Simulation summary

Ag₂AuSn (space group Pmm2) by PW91 → average volume per atom 19.6 Å3/atom
InGaNAs (space group P3m1) by DFT-PBEsol → average volume per atom 18.6 Å3/atom
Sr₂CoTeO₆ (space group I4/m) by DFT-PBEsol → average volume per atom 12.4 Å3/atom
IrPt₂NiSi₂ (space group R-3m), at 4 GPa by DFT (LDA) → average volume per atom 14.2 Å3/atom
Ag2Se (space group Fm-3m), -1.2% biaxial strain in the (001) plane by PET-OMAD-S (machine-learned potential) → strain-induced change in total energy -0.418 meV per atom, average in-plane normal stress (+ tensile, − compressive) 0.260 GPa
SiO₂ (space group I4/mmm), +1.5% biaxial strain in the (001) plane by DFT-PBE → electron effective mass m* 0.58 m₀; vs measured: SiO2 (amorphous): electron mass 0.5 m_e (film, tunnelling effective mass, thermally grown thin oxide, Fowler-Nordheim tunnelling)
VWO₅ (space group Pmn2₁), +1.2% biaxial strain in the (001) plane by DFT-r2SCAN → highest spin moment of any atom 0.943 Bohr magnetons, strain-induced change in total energy 2.497 meV per atom, average in-plane normal stress (+ tensile, − compressive) 2.846 GPa
NbMoAl₆ (space group Cmmm) by DFT-PBEsol → formation enthalpy -0.35 eV atom⁻¹
Pt2CuIn (space group P4/mmm) by DFT-PBEsol → N(E) within ~0.2 eV of EF 0.268 states/eV per atom, Fermi velocity averaged over the Fermi surface 6.263 10⁵ m/s, ħω_p (directional average) 5.034 eV, ħω_p,ab 4.463 eV, c-axis Drude plasma frequency 6.016 eV, (ρλ)_avg over directions 15.52 10⁻¹⁶ Ω m²
WSeTe, sheet by DFT-r2SCAN → CBM depth below vacuum 3.62 eV
Si₂C₃ (space group R3m), at 9 GPa by DFT-PBEsol → N(E) within ~0.2 eV of EF 0.058 states/eV per atom
wurtzite ZnTe (space group P6₃mc), +1.5% biaxial strain in the (0001) plane by DFT-PBEsol → calculated Eg 1.20 eV; vs measured: ZnTe (P63mc): band gap 2.3 eV (nanostructure, micro-photoluminescence of single nanowires at room temperature)